First-principles data

vdW-DF-cx run on β-SnF2 (P212121) finished: atomic volume = 17.3 Å3/atom [observed: volume = 18.11 Å³/atom (diffraction)]
DFT (r2SCAN) run on Lu3Ni3Ga8 (Immm) finished: formation energy per atom = -0.59 eV atom⁻¹
DFT (r2SCAN) run on RhTiZn2 (Fm-3m) finished: formation energy per atom = -0.43 eV atom⁻¹
DFT (PBE) run on inverse perovskite AlCSc3 finished: net magnetic moment μ = 0.00 μB/atom
r2SCANh run on In5RbS8 (C2/m) finished: net magnetic moment μ = 0.00 μB/atom
DFT (r2SCAN) run on Ta4Ir5P5 (I-4) finished: net magnetic moment μ = 0.00 μB/atom
DFT (r2SCAN) run on As2KPd2 (I4/mmm) finished: D_calc = 5.94 g/cm³, cohesive energy per atom = 3.44 eV atom⁻¹, DOS at the Fermi level = 0.49 per eV per atom
DFT (r2SCAN) run on Re5S2Ta8W3 (P4mm) finished: formation energy per atom = -0.47 eV atom⁻¹
DFT (r2SCAN) run on O6Pa2Sr (C2/m) finished: D_calc = 8.67 g/cm³, energy relative to competing phases = -123 meV/atom, cohesive energy per atom = 7.38 eV atom⁻¹
DFT (r2SCAN) run on ordered K0.5Li0.5OCN (C2/m) finished: D_calc = 1.88 g/cm³, cohesive energy per atom = 5.16 eV atom⁻¹
PBEsol against the same mixture run on LiN6Na2O2Sc (C2/m), compare: mixture finished: formation energy with respect to competing phases (PBEsol) = 48 meV/atom
DFT (r2SCAN) run on AuBe5-type Ni5Zr (F-43m) finished: max. atomic moment = 0.71 μB, magnetization = 0.25 T, Fermi-level spin polarization magnitude = 63 %, lowest energy among non-FM spin configurations, referenced to FM = 66 meV per magnetic atom
hybrid DFT (HSE06) run on AuBr3K (C2/m) finished: calculated E_g = 0.97 eV
DFT (PBE) run on CsCaAs (P4/nmm) finished: atomic volume = 37.8 Å3/atom
hybrid DFT (HSE06) run on F7K3Mg2 (I4/mmm) finished: calculated smallest valence-to-conduction band separation at the same k-point = 9.20 eV
r2SCAN0 run on FLiBe (Fd-3m) finished: calculated E_g = 13.08 eV
DFT (r2SCAN) run on Bi5I5S3Se2 (Cm) finished: D_calc = 6.04 g/cm³, energy relative to competing phases = 25 meV/atom, cohesive energy per atom = 2.57 eV atom⁻¹
DFT (r2SCAN) run on LaRu3Ga2 (P6/mmm), no spin finished: D_calc = 9.19 g/cm³, cohesive energy per atom = 5.09 eV atom⁻¹, DOS at the Fermi level = 1.282 per eV per atom
DFT (PBE) run on CoPRh (Pnma) finished: net magnetic moment μ = 0.06 μB/atom
DFT (r2SCAN) run on AlKSi (P4/nmm) finished: D_calc = 2.09 g/cm³, energy relative to competing phases = -60 meV/atom, cohesive energy per atom = 3.19 eV atom⁻¹, DOS at the Fermi level = 0.15 per eV per atom
r2SCAN+rVV10 run on ordered HoOBr0.6Cl0.4 (P4/n) (remark: 4f moments left out) finished: net magnetic moment μ = 0.00 μB/atom
r2SCAN+rVV10 run on Cl3FeK (Pnma) finished: atomic volume = 22.9 Å3/atom [observed: volume = 23.71 Å³/atom (diffraction)]
DFT (PBE) run on CuGdOSe (P4/nmm) finished: atomic volume = 17.0 Å3/atom
r2SCAN+rVV10 run on BrGeO3Sb (R3m) finished: D_calc = 3.90 g/cm³, energy relative to competing phases = 185 meV/atom, cohesive energy per atom = 4.15 eV atom⁻¹